DFT results

We ran DFT (LDA) on AlBN2 (Cm) (remark: doubtful) and found that its hole mass (harmonic mean over directions) is 0.943 m_e.
We ran DFT (LDA) on 1T-Cl2Fe and found that its net magnetic moment is 1.3 μB/atom. Measurements on Cl2Fe (R-3m) find a saturation moment per atom of 1.467 μB (single crystal, in a saturating field, 4.2 K, saturation magnetisation above the metamagnetic transition).
When a 2D form of ordered W0.5Mo0.5O3 (Pmn2_1) (3 monolayers) is calculated with DFT-PBE, the computed smallest direct gap is 1.947 eV.
When Au substituting for Mg in MgHfSi2O7 (C2) (1 in 4) is calculated with MACE-MPA-0 (machine-learned potential), the substitution energy is 6.7 eV.
We ran DFT-HSE06 on a 2D form of Bi2SSe2 (R-3m) (2 monolayers) and found that its computed band gap is 1.0 eV.
We ran WC on a (111)-oriented surface of AuCu3-type MgPd3 (6.8-Å-thick slab) and found that its density of states within about 0.2 eV of the Fermi level is 1.104 states/eV per atom.
When FeNi2W7 (Amm2) is calculated with DFT-PBEsol, the net magnetic moment is 0.2 μB/atom.
We ran DFT-PBEsol on a neutral Ti-on-Si antisite (next to 4 Si, 2 Ti and 2 Zr) in ZrTi3Si8 (Amm2) (36-atom cell, from the pure elements) and found that its formation energy is 1.4 eV.